Within HSE12s+SOC, intermetallic Nb₅Hf (C2/m) (-1% uniaxial strain along [100]) is found to have a calculated band gap of 0.0 eV.
Within HSE06, palladium cobalt indium antimonide (PdCo₂InSb) (P3m1) is found to have a calculated band gap of 0.0 eV.
niobium osmium arsenide (NbOsAs) (F4̄3m) was studied in TPSSh, where its calculated band gap equals 0.8 eV.
Sr₄Au₂AsP (P2/m) (on the lattice of Ba4Au2AsP) was studied in r²SCAN, where its calculated band gap equals 0.7 eV.
GaAl3N4 (P3m1) (+1.2% uniaxial strain along [0001]) was studied in DD-r²SCANH, where its calculated band gap equals 5.3 eV. As measured, Al0.75Ga0.25N (alloy, wurtzite, P63mc) has a band gap of 5.25 eV (film, 300 K, deep-UV photoluminescence).
intermetallic LaCu₂Au (P4/mmm) was studied in HSE06, where its calculated band gap equals 0.0 eV.
intermetallic MgZrNi₄ (F4̄3m) was studied in PBEsol, where its calculated band gap equals 0.0 eV.
Cu₂GeSSe₂ (Cmc2₁) was studied in LDA (remark: doubtful: the gap is so narrow that the bands may be crossed or inverted), where its calculated band gap equals 0.1 eV.
Within GW (G0W0@r²SCAN), AlB₂P₂As (I4̄m2) is found to have a calculated band gap of 1.4 eV.
YVS4 (P-1) (at 1 GPa) was studied in HSE06+D3, where its calculated band gap equals 2.3 eV.
PbGeCl₂I₂ (P1̄) (on the lattice of SnPbCl2I2) was studied in DD-PBE0, where its calculated band gap equals 3.6 eV.
Within HSEsol, Zn₄As₂IBr (I4̄) is found to have a calculated band gap of 2.0 eV.
Within AM05, cesium indium sulfide (CsInS₂) (R3̄m) is found to have a calculated band gap of 1.9 eV.
Within HSE06+D3(BJ), HfZrSe₂Te₂ (Cm) (-1.5% biaxial strain in the (100) plane) is found to have a calculated band gap of 0.0 eV.
magnesium yttrium fluoride (MgY₂F₈) (C2/m) (+3% uniaxial strain along [010]) was studied in revPBE0, where its calculated band gap equals 10.4 eV.
CuHg₂BS₄ (I4̄) (-0.75% uniaxial strain along [100]) was studied in r²SCAN+SOC, where its calculated band gap equals 0.4 eV.